Simulation summary

| Formula | Space group | System | Theory | Remark | Result | measured |
|---|---|---|---|---|---|---|
| Bi2PY3 | P-3m1, no. 164 | - | WC | - | density of states within about 0.2 eV of the Fermi level 0.210 states/eV per atom | - |
| dihafnium silicide | I4/mcm, no. 140 | -1.5% uniaxial strain along [100] | OFR2 | - | calculated band gap 0.00 eV | - |
| cubic double perovskite Ba2BiO6Ta | - | - | r2SCAN | - | calculated band gap 2.94 eV | Ba2BiO6Ta (R-3): band gap 3.2 eV (film, 40 nm, optical absorption) |
| Cu3Pd8 | C2/m, no. 12 | - | SevenNet-0 (machine-learned potential) | - | lowest optical phonon at the zone centre (negative if imaginary) 47.27 cm⁻¹ | - |
| yttrium oxytungstate | C2/m, no. 12 | - | r2SCAN | - | hole mass (harmonic mean over directions) 2.399 m_e | - |
| K2N2Ti | P-3m1, no. 164 | +2.4% biaxial strain in the (0001) plane, other dimensions held | r2SCAN | - | density of states within about 0.2 eV of the Fermi level 0.487 states/eV per atom; energy relative to the unstrained cell 11.62 meV/atom; mean in-plane stress, positive in tension 4.024 GPa | - |
| As3Nb2P3Ta3V | C2, no. 5 | +1.5% uniaxial strain along [001] | PBEsol | - | energy relative to the unstrained cell 3.486 meV/atom; uniaxial stress, positive in tension 4.688 GPa | - |
| ordered GaSe0.5S0.5 | R3m, no. 160 | - | rev-vdW-DF2 | - | hole mass (harmonic mean over directions) 0.298 m_e | - |
| S10SnZr4 | C2/m, no. 12 | - | PET-OMat-S (machine-learned potential) | doubtful: it includes the strain energy of another functional's geometry | energy of formation -1.29 eV per atom | - |
| AgCuPd4 | C2/m, no. 12 | - | PET-OMAD-S (machine-learned potential) | - | volume 14.4 Å³ per atom | - |
| BiF6Tl | Fm-3m, no. 225 | -2.4% uniaxial strain along [001] | HSE06 | - | mean electron mass 0.42 electron masses | - |
| Pb2HgSnTeSe3 | Pm | at 3 GPa | PBEsol | - | density of states within about 0.2 eV of the Fermi level 0.190 states/eV per atom | - |